Simulation summary

Mg2O3Zn (P-3m1, trigonal), (0001) in-plane biaxial strain of +3%, no out-of-plane cell relaxation
functional: LDA
computed smallest direct gap: 3.076 eV

GeF2 (germanium(II) fluoride) (P4_2/mnm, tetragonal)
functional: PBE
computed smallest direct gap: 3.080 eV

AlCo4CuSe8 (F-43m, cubic), -1.5% axial strain in the [111] direction
functional: PBE+U
computed smallest direct gap: 0.855 eV

LaYO3 (lanthanum yttriate) (P3m1, trigonal), (0001)-plane biaxial strain: +2.4%
functional: PBEsol
computed smallest direct gap: 4.202 eV

β-GaAlO3 (C2/m), -3% uniaxial strain along [010]
functional: PBE0@PBE
computed smallest direct gap: 5.956 eV
measured: GaAlO3 (alloy, R-3c): band gap 6.45 eV (film, XPS energy-loss onset)

Al3As7Ga3In (Cm, monoclinic), fixed InGa3Al3P7 cell
functional: HSE06@PBE
computed smallest direct gap: 1.940 eV

thortveitite-type cadmium diarsenate (C2/m, monoclinic), (001)-plane biaxial strain: +0.75%
functional: HSE06@PBE
computed smallest direct gap: 3.608 eV

GeS (germanium(II) sulfide), 2D form
functional: r2SCAN
computed smallest direct gap: 2.014 eV

Br2LuO2Sc (P4mm, tetragonal)
functional: PBE0
computed smallest direct gap: 5.934 eV

Mg6Se5Te (R3, rhombohedral)
functional: LDA
computed smallest direct gap: 2.308 eV

zinc-blende GeSi
functional: HSEsol
computed smallest direct gap: 2.095 eV

Ga5AlAsSb5 (Pmm2)
functional: PBEsol
remark: doubtful: the gap is so narrow that the bands may be crossed or inverted
computed smallest direct gap: 0.062 eV

AlN4Sc3 (I4/mmm, tetragonal), (001)-plane biaxial strain: +1%
functional: PBE0
computed smallest direct gap: 2.071 eV

SnC (tin monocarbide) (P3m1, trigonal)
functional: PBEsol
computed smallest direct gap: 0.800 eV

GeO4Ti (P321, trigonal)
functional: HSE03
computed smallest direct gap: 5.246 eV

CsInNb2O7 (P4/mmm)
functional: r2SCAN
computed smallest direct gap: 0.507 eV

Ga2SeTe, 2D form, uniaxial strain εyy = +1%, y in-plane and ⊥ shortest lattice vector
functional: r2SCAN
computed smallest direct gap: 1.656 eV

Mo2S3Se5W2 (P3m1, trigonal)
functional: HSE06@PBE
computed smallest direct gap: 1.655 eV

Cd2SSe (P4/mmm, tetragonal), +0.8% axial strain in the [001] direction
functional: HSEsol
computed smallest direct gap: 1.429 eV

BaO6SrTi2 (P4/mmm, tetragonal), (001)-plane biaxial strain: +2%
functional: r²SCAN+D3(BJ)
computed smallest direct gap: 2.362 eV
measured: BaO6SrTi2 (alloy, Pm-3m): smallest direct gap 3.96 eV (film, optical transmittance)

Ca4GeN4 (P21/c)
functional: HSE06
computed smallest direct gap: 2.461 eV

HfS2 (hafnium(IV) sulfide), 2D form
functional: HSE06@PBE
computed smallest direct gap: 3.182 eV

B2NP (Cm, monoclinic), (001) in-plane biaxial strain of +1.5%, no out-of-plane cell relaxation
functional: PBEsol
computed smallest direct gap: 0.992 eV

CuAu-ordered GaAlN2 (P-4m2)
functional: GW (G₀W₀@PBE)
computed smallest direct gap: 3.825 eV

S7Sn4Te (R3m, rhombohedral)
functional: HSE06
computed smallest direct gap: 0.945 eV

BaHfO6SrTi (F-43m, cubic)
functional: PBE
computed smallest direct gap: 2.472 eV

Sc5AlN6 (R3), on the lattice of Ga5AlN6
functional: HSE06
computed smallest direct gap: 4.608 eV

MgI2 (magnesium diiodide) (R-3m, rhombohedral), (0001)-plane biaxial strain: -2.4%
functional: HSE06@PBE
computed smallest direct gap: 4.612 eV

YBiTe3 (R3m), +1.6% biaxial strain in the (0001) plane, other dimensions held
functional: PBE+D3(BJ)
computed smallest direct gap: 0.903 eV

rutile GeO2 (P42/mnm)
functional: GLLB-SC
computed smallest direct gap: 2.952 eV
measured: band gap 4.68 eV (rutile, 10 K, optical absorption)

Al2LaLuO6 (P2_1/c, monoclinic)
functional: LDA
computed smallest direct gap: 3.212 eV

2H-MoSSe (P6_3mc, hexagonal), at p = 1 GPa
functional: r²SCAN+rVV10
computed smallest direct gap: 1.655 eV